Simulation summary

According to rVV10, C22H14N2 (space group P2_1/c) (remark: without LO-TO splitting) has a highest-frequency Γ mode without LO–TO splitting of 3434 cm-1. According to SCAN+rVV10, B2Br3I3 (space group P-6) (at p = 3 GPa) has a volume per atom of 28.7 Å^3/atom. According to DFT-PBEsol, Cs3RhF6 (space group C2/m) (+2% axial strain along [010] at fixed cross-section) (remark: doubtful) has an electron effective mass of 2.23 mₑ. According to DFT-PBEsol, TaTi2C (space group Cmmm) (in the unit cell of HfTi2C) has a reflectance at 589 nm of 51.61 %, an index of refraction at 589 nm of 3.115, a 589 nm extinction coefficient of 2.970, an index of refraction at 193 nm of 1.542 and a 193 nm extinction coefficient of 2.194. According to r²SCAN+D3(BJ), AgC6F5 (space group Cmcm) (+1.12% shear strain between [001] and [100]) has a hole effective mass mh* harmonically averaged over directions of 0.961 mₑ, a strain energy per atom of 0.026 meV/atom and a shear stress component of 0.043 GPa. According to DFT (r2SCAN), In4Al2Sb3As3 (space group P-4m2) (remark: doubtful: the gap is so narrow that the bands may be inverted) has a hole effective mass mh* harmonically averaged over directions of 0.061 mₑ. As measured, Cr2B (I4/mcm) at ambient pressure has a volume of 9.67 Å³/atom (diffraction). At the r²SCAN-L level, CuAl2-type Cr2B (at p = 4.5 GPa) shows a volume per atom of 9.1 Å^3/atom. According to vdW-DF-cx, AlNbO4 (space group P2_12_12) ((100) in-plane biaxial strain of +1%, no out-of-plane cell relaxation) has a strain energy per atom of 3.151 meV/atom and a ⟨σ∥⟩ (tension positive) of 4.777 GPa. According to r²SCAN+rVV10, W2ReTe4Se2 (space group P3m1) has a formation energy from the elements of -0.08 eV atom⁻¹. According to vdW-DF2, Mg3ZnSTeSe2 (space group Amm2) has a hole effective mass mh* harmonically averaged over directions of 0.462 mₑ, a polycrystalline shear modulus in the Voigt-Reuss-Hill approximation of 17.71 GPa, a Hill-averaged Young's modulus of 46.38 GPa, a νH of 0.309 and a longitudinal wave velocity of the polycrystalline aggregate of 4.366 km/s. According to DFT-PBEsol, LaIrCoO6 (space group P312) (at 2 GPa) (remark: doubtful) has an average DOS within approximately ±0.2 eV of the Fermi level of 0.440 states/eV per atom. According to hybrid DFT (HSE06), In6CN2 (space group C2/m) (in the unit cell of Sc6CN2) has an average DOS within approximately ±0.2 eV of the Fermi level of 0.196 states/eV per atom. According to DFT-PBEsol, TiNbRh6In4 (space group Pmmm) (remark: doubtful: it relaxed to a cell whose proportions differ from the given one's by over 8%) has a theoretical Eg of 0.00 eV. According to DFT (LDA), MoTa2Se3Te3 (space group P3m1) has a formation energy from the elements of -0.45 eV atom⁻¹. According to DFT-PBEsol, LiAg2SbSe4 (space group I-4) has a volume per atom of 25.9 Å^3/atom. According to DFT (r2SCAN), zinc-blende ZnSe (space group F-43m) (started as zinc blende) has an E − E_rocksalt of -318.6 meV/atom.